Calculated properties

TiMoN (P2₁/c) / PBEsol / density of electronic states g(E) within roughly 0.4 eV on either side of the Fermi level 0.657 states/eV per atom / E − E(Imma ordering) -3.359 meV/atom
C11b MoSi₂, under biaxial strain of -1.5% in the (110) plane / PBE (remark: without LO-TO splitting) / top zone-centre optical mode 450 1/cm; vs experiment: unstrained MoSi2 (I4/mmm): highest zone-centre phonon 440 cm⁻¹ (Raman scattering)
Al2PAs (Cm) / PBE / theoretical direct gap E_g,dir 1.806 eV
ordered In₀.₅Sc₀.₅N (R3m) / HSE06 / theoretical E_g 1.83 eV
ordered In₀.₂₅Ga₀.₇₅Sb (Amm2) / r²SCAN / atomic volume 30.4 A^3/atom
Fe₂O₃ (R3̄c), under biaxial strain of -1% in the (0001) plane / rigid-ion Morse (force field) / strain energy 2.428 meV/atom / avg. in-plane stress (+ = tension) -4.138 GPa
orthorhombic BeSiN₂ / r²SCAN (remark: doubtful: it includes the strain energy of another functional's geometry) / relative energy E_rel (reference: P6̄m2 structure) -1175 meV/atom
Al₃N₂P (Imm2) / PBE / wavenumber of the lowest-lying optical phonon at the Brillouin zone centre (negative if imaginary) 168.6 1/cm
AuAlTeSe (P4/nmm) / rev-vdW-DF2 / density of electronic states g(E) within roughly 0.2 eV on either side of the Fermi level 0.247 states/eV per atom
ScAlO3 (R-3c), at 2.5 GPa / HSEsol / theoretical E_g 5.78 eV
WC-type CrC (P6̄m2) / PBEsol (remark: without LO-TO splitting) / top zone-centre optical mode 632 1/cm
ordered Ga₀.₅Al₀.₅As₀.₅Sb₀.₅ (R3m) / PBEsol / unit-cell edge length a 4.188 Å / unit-cell edge length c 20.53 Å / theoretical density 4.688 g/cm³ / average nearest-neighbor distance ⟨d_NN⟩ 2.516 Å / minimum first-shell distance around Ga 2.532 Å / longest Ga bond length in the first coordination shell 2.644 Å
NaKMnF4 (I4mm) / r²SCAN / directional harmonic mean hole mass ⟨1/m_h*⟩⁻¹ 1.232 m₀ / largest local spin magnetic moment μ_spin 4.607 μB
BaPbTi₂O₆ (Amm2) / PET-OMat-S+D3(BJ) (machine-learned potential) / atomic volume 13.0 A^3/atom
MgTe (Fm-3m) / MACE-MPA-0 (machine-learned potential) (remark: without LO-TO splitting) / top zone-centre optical mode 107 1/cm; vs experiment: MgTe (phase not stated): zone-centre TO phonon 235 cm⁻¹ (300 K, Raman spectroscopy)
rhombohedral Sb (R3̄m) / MS2 / atomic volume 29.3 A^3/atom; vs experiment: volume 30.21 Å³/atom (299 K, diffraction)
AuAg₃In (R3m), under biaxial strain of +3% in the (0001) plane / PBEsol / atomic volume 18.4 A^3/atom
CaZrO2Se (P4/mmm) / GW (G0W0@LDA) / theoretical direct gap E_g,dir 3.680 eV
Ga₆N₃P₂As (P3m1), under biaxial strain of +1.2% in the (0001) plane / r²SCAN / density of electronic states g(E) within roughly 0.4 eV on either side of the Fermi level 0.053 states/eV per atom / strain energy 3.182 meV/atom / avg. in-plane stress (+ = tension) 2.615 GPa
Li₂MgMnPd₄ (R3̄m), under biaxial strain of -1.2% in the (0001) plane / PET-OMat-S (machine-learned potential) / strain energy 2.452 meV/atom / avg. in-plane stress (+ = tension) -2.277 GPa
Ag₆SiMoO₈ (R3) / PBEsol+U (remark: doubtful: it relaxed to a cell whose proportions differ from the given one's by over 8%) / atomic volume 14.4 A^3/atom
AuPdSn2 (P-3m1) / PBE / atomic volume 22.0 A^3/atom
BiSbSeTe₂ (R3m), under biaxial strain of +2.4% in the (0001) plane / PBE+D3(BJ) / unit-cell edge length a 4.346 Å / unit-cell edge length c 28.72 Å / theoretical density 7.052 g/cm³ / average nearest-neighbor distance ⟨d_NN⟩ 3.040 Å / minimum first-shell distance around Sb 3.016 Å / longest Sb bond length in the first coordination shell 3.035 Å
Ag₂In₃ (P3̄m1) / r²SCAN / density of electronic states g(E) within roughly 0.2 eV on either side of the Fermi level 0.374 states/eV per atom